β-CuGaO₂ by r2SCAN meta-GGA -> E_form -1.34 eV per atom
Ni₇PdZn₈ (P4/mmm, no. 123), no spin by r2SCAN meta-GGA -> E_form -0.28 eV per atom
K₂SnGeH₆ (P2₁/m, no. 11) by r2SCAN+rVV10 -> E_form -0.16 eV per atom
NiTl (P6/mmm, no. 191) by DFT-LDA -> E_form 0.05 eV per atom
SmOBr (R3̄m, no. 166) by r2SCAN+rVV10 -> E_form -3.20 eV per atom; vs experimental value: SmOBr (P4/nmm): formation enthalpy = -941.3 kJ/mol (with estimated heat capacities, at 298 K, by Knudsen effusion)
K₂TeSe₂ (Immm, no. 71) by r2SCAN meta-GGA -> E_form -0.95 eV per atom
Rb2InBrCl2 (Immm) by r2SCAN meta-GGA -> E_form -1.71 eV per atom
rock-salt ZrAs by DFT (PBE) -> E_form -1.10 eV per atom
BaRhSn₂Sb (I4mm, no. 107) by DFT (PBEsol) -> E_form -0.70 eV per atom
HgAuPS₄ (C2, no. 5) by r2SCAN+D4 -> E_form -0.18 eV per atom
TiMo (Fd3̄m, no. 227) by r2SCAN meta-GGA -> E_form -0.06 eV per atom
BiMg2O2(PO4) (Cmcm) by HSE06 hybrid DFT -> E_form -2.36 eV per atom
CaAl₂H₂ (P3̄m1, no. 164) by r2SCAN meta-GGA -> E_form -0.30 eV per atom
NaBeAs (P6₃/mmc, no. 194) by r2SCAN meta-GGA -> E_form -0.53 eV per atom
NaPS₃ (R3c, no. 161) by r2SCAN meta-GGA -> E_form -0.63 eV per atom
NaMgAs (Pnma) by HSE06+D3 -> E_form -0.79 eV per atom